First-principles data

| Formula | Symmetry | experiment | Method | Remark | Result |
|---|---|---|---|---|---|
| MgZnO2 | P3m1 | MgZnO2 (alloy, P63mc): band gap = 4.5 eV (film) | GW (G0W0@PBE) | - | theoretical electronic band gap 3.27 eV |
| lead monoselenide (PbSe) | Cmcm | PbSe (Fm-3m): formation enthalpy = -102.9 kJ/mol (298 K) | r2SCAN+rVV10 | doubtful: it includes the strain energy of another functional's geometry | formation energy per atom -0.66 eV atom⁻¹ |